First-principles data

HSE06 predicts that rhombohedral TaW$_6$Al [R$\bar{3}$m] (remark: without LO-TO splitting) has a highest zone-center phonon frequency of 319 cm⁻¹.
PET-OMat-S (machine-learned potential) predicts that NbGa12 [Im-3] (remark: without LO-TO splitting) has a highest zone-center phonon frequency of 189 cm⁻¹.
PBEsol gives rhombohedral SnSi$_7$C$_3$Ge$_5$ [R3m] (remark: without LO-TO splitting) a highest zone-center phonon frequency of 727 cm⁻¹.
PBEsol predicts that cubic Ca$_2$BiTaO$_6$ [Fm$\bar{3}$m] (remark: without LO-TO splitting) has a highest zone-center phonon frequency of 855 cm⁻¹.
SevenNet-l3i5+D3(BJ) (machine-learned potential) gives triclinic Mg$_3$ZnTi$_2$Si$_2$O$_{12}$ [P1] (remark: without LO-TO splitting) a highest zone-center phonon frequency of 976 cm⁻¹.
PET-MAD-S 1.6 (machine-learned potential) gives La4RhZn3 [Pmm2] (remark: doubtful: it relaxed to a cell whose proportions differ from the given one's by over 8%; without LO-TO splitting) a highest zone-center phonon frequency of 156 cm⁻¹.
r2SCAN gives hexagonal NaBeAs [P6$_3$/mmc] (under biaxial strain of -1% in the (10$\bar{1}$0) plane) (remark: without LO-TO splitting) a highest zone-center phonon frequency of 596 cm⁻¹.
PBEsol predicts that cubic In$_2$Sn [Fm$\bar{3}$m] (remark: doubtful: differences from other cells or methods may come from unequal k-meshes, smearings or other settings; without LO-TO splitting) has a highest zone-center phonon frequency of 106 cm⁻¹.
r2SCAN gives rock-salt TaC [Fm-3m] (remark: without LO-TO splitting) a highest zone-center phonon frequency of 534 cm⁻¹.
PET-OMat-S (machine-learned potential) predicts that monoclinic Sn$_6$CSe$_2$ [C2/m] (remark: without LO-TO splitting) has a highest zone-center phonon frequency of 304 cm⁻¹.
MACE-MPA-0 (machine-learned potential) gives orthorhombic Ti$_7$CoCu$_8$ [Pmm2] (remark: without LO-TO splitting) a highest zone-center phonon frequency of 292 cm⁻¹.
r2SCAN gives VMnFeGa [F-43m] (remark: doubtful; without LO-TO splitting) a highest zone-center phonon frequency of 251 cm⁻¹.
PET-OMAD-S (machine-learned potential) gives orthorhombic Pb$_3$SnS$_2$Se$_2$ [Pmm2] (remark: without LO-TO splitting) a highest zone-center phonon frequency of 189 cm⁻¹.
MACE-MPA-0 (machine-learned potential) gives CrFe2Co [I-4m2] (remark: without LO-TO splitting) a highest zone-center phonon frequency of 195 cm⁻¹.
MACE-MPA-0 (machine-learned potential) gives CsRb3Gd4Te8 [R-3m] (remark: without LO-TO splitting) a highest zone-center phonon frequency of 131 cm⁻¹.
rVV10 predicts that triclinic C$_5$H$_{10}$N$_2$NiO$_8$ [P$\bar{1}$] (remark: without LO-TO splitting) has a highest zone-center phonon frequency of 3390 cm⁻¹.
PET-OMat-S (machine-learned potential) predicts that trigonal CsKGe$_2$Sb$_2$ [P3m1] (remark: without LO-TO splitting) has a highest zone-center phonon frequency of 209 cm⁻¹.
Stillinger-Weber (force field) gives rhombohedral Hg$_2$Zn$_3$S$_2$Te$_3$ [R3m] (remark: without LO-TO splitting) a highest zone-center phonon frequency of 402 cm⁻¹.
PBEsol gives cubic Laves phase YCo$_2$ [Fd$\bar{3}$m] (remark: without LO-TO splitting) a highest zone-center phonon frequency of 250 cm⁻¹.
SevenNet-l3i5 (machine-learned potential) predicts that trigonal SrMnSO$_6$ [P312] (remark: without LO-TO splitting) has a highest zone-center phonon frequency of 712 cm⁻¹.
PET-OMat-S (machine-learned potential) gives CsKCa2Sb2 [P4mm] (remark: without LO-TO splitting) a highest zone-center phonon frequency of 187 cm⁻¹.
PET-OMat-S (machine-learned potential) predicts that tetragonal Rh$_3$Cu$_5$ [I$\bar{4}$m2] (remark: without LO-TO splitting) has a highest zone-center phonon frequency of 240 cm⁻¹.
r2SCAN gives ScPdGa [P63/mmc] (remark: without LO-TO splitting) a highest zone-center phonon frequency of 272 cm⁻¹.
MACE-MPA-0 (machine-learned potential) predicts that rhombohedral Sc$_2$TiInO$_6$ [R3] (remark: without LO-TO splitting) has a highest zone-center phonon frequency of 540 cm⁻¹.
SevenNet-l3i5 (machine-learned potential) gives cubic HfNb$_3$Co$_8$Ru$_4$ [Pm$\bar{3}$m] (remark: without LO-TO splitting) a highest zone-center phonon frequency of 189 cm⁻¹.
rVV10 predicts that C12H4I4O2S4 [P-1] (at 2 GPa) (remark: without LO-TO splitting) has a highest zone-center phonon frequency of 3160 cm⁻¹.
r2SCAN gives CdSn4Se5 [I4/mmm] (remark: without LO-TO splitting) a highest zone-center phonon frequency of 169 cm⁻¹.
HISS predicts that orthorhombic Zr$_2$NbCo$_2$ [Immm] (remark: without LO-TO splitting) has a highest zone-center phonon frequency of 260 cm⁻¹.
r2SCAN predicts that cubic Sr$_2$UCdO$_6$ [Fm$\bar{3}$m] (remark: without LO-TO splitting) has a highest zone-center phonon frequency of 803 cm⁻¹.
SevenNet-0 (machine-learned potential) gives tetragonal Tl$_3$SeO$_4$F [I4/mcm] (remark: without LO-TO splitting) a highest zone-center phonon frequency of 779 cm⁻¹.
PET-OMat-S (machine-learned potential) gives hexagonal V$_4$InAlC$_2$ [P$\bar{6}$m2] (remark: without LO-TO splitting) a highest zone-center phonon frequency of 677 cm⁻¹.
Experimentally, RbAgC2 (P4/mmm) has a highest zone-centre phonon of 1961 cm⁻¹ (powder, Raman). PBEsol gives tetragonal RbAgC$_2$ [P4$_2$/mmc] (remark: without LO-TO splitting) a highest zone-center phonon frequency of 1995 cm⁻¹.